Computed values

MoN in I4/mmm, No. 139
functional: PBE+D3(BJ)
remark: doubtful: the k-mesh, or the interpolation on it, may be too coarse
DOS within ~0.2 eV of E<sub>F</sub>: 0.459 states/eV per atom

AgI-IV
functional: r2SCAN+D3(BJ)
frequency of the lowest Γ-point optical mode (negative values denote imaginary frequencies): 29.84 1/cm

SnGeSeTe in R3m
functional: DFT-LDA
remark: without LO-TO splitting
highest-frequency Γ mode without LO–TO splitting: 172 1/cm

NbP in I41md
functional: PET-MAD-S 1.6 (machine-learned potential)
volume per atom: 16.0 Å³ per atom

S<sub>5</sub>Se<sub>3</sub>Sn<sub>4</sub> in Cm, No. 8, ordering with Cm symmetry, 50% of pairs unlike
functional: PET-OMAD-S (machine-learned potential)
remark: doubtful: it includes the strain energy of another functional's geometry
energy relative to the Cm ordering with 33% unlike pairs: -4.085 meV/atom

W3MoS8 in Pmm2, -1% biaxial strain in the (010) plane
functional: GFN1-xTB (tight binding)
remark: doubtful
electron band mass: 1.23 m_e

GeSi2O6 in C222, +1.6% biaxial strain in the (001) plane
functional: GGA-PBE
computed E<sub>g</sub>^dir: 4.762 eV

F<sub>2</sub>NaTl in R-3m, No. 166, lattice fixed to that of KNaF<sub>2</sub>
functional: SevenNet-0+D3(BJ) (machine-learned potential)
frequency of the lowest Γ-point optical mode (negative values denote imaginary frequencies): 75.70 1/cm

AgAsSr in P6<sub>3</sub>/mmc, No. 194
functional: PET-OMat-S (machine-learned potential)
volume per atom: 25.6 Å³ per atom
experiment: volume = 24.55 Å³/atom (diffraction)

BiNaO<sub>6</sub>Ti<sub>2</sub> in P4mm, No. 99, under biaxial strain of +1.5% in the (001) plane
functional: r2SCAN meta-GGA
remark: doubtful
electron band mass: 0.87 m_e

C<sub>6</sub>Hf<sub>2</sub>NbTa<sub>3</sub> in Cm, No. 8
functional: GGA-PBE
volume per atom: 11.6 Å³ per atom

ZnWO4, sheet, +2% biaxial strain in its plane
functional: PET-OMAD-S (machine-learned potential)
strain energy E<sub>s</sub>: 7.517 meV/atom
mean in-plane stress (σ<sub>xx</sub> + σ<sub>yy</sub>)/2 (negative in compression): 3.091 N/m

Al<sub>4</sub>GaN<sub>6</sub>Y in Cm, No. 8, under biaxial strain of +0.5% in the (001) plane
functional: PET-OMat-S (machine-learned potential)
strain energy E<sub>s</sub>: 0.557 meV/atom
average in-plane stress (tensile positive): 1.545 GPa

B3 CTi
functional: GFN1-xTB (tight binding)
arithmetic mean of the Voigt and Reuss shear moduli: 41.48 GPa
Hill Young's modulus E<sub>H</sub>: 115.7 GPa
second-order elastic constant C<sub>11</sub>: 235.6 GPa
second-order elastic constant C<sub>12</sub>: 157.6 GPa
second-order elastic constant C<sub>44</sub>: 43.24 GPa
VRH Poisson's ratio: 0.395
experiment: CTi (Fm-3m): shear modulus = 186 GPa (single crystal, 298 K, carbon-deficient, C/Ti 0.91); CTi (fcc, Fm-3m): Young's modulus = 451 GPa; CTi (rock salt, Fm-3m): Poisson's ratio = 0.182

HfN<sub>4</sub>Nb<sub>2</sub>V in P2/m, No. 10, under biaxial strain of -1.6% in the (100) plane
functional: r2SCAN meta-GGA
volume per atom: 10.5 Å³ per atom

PdTe<sub>4</sub>Ti in P2/m, No. 10
functional: r2SCAN+rVV10
DOS within ~0.4 eV of E<sub>F</sub>: 0.533 states/eV per atom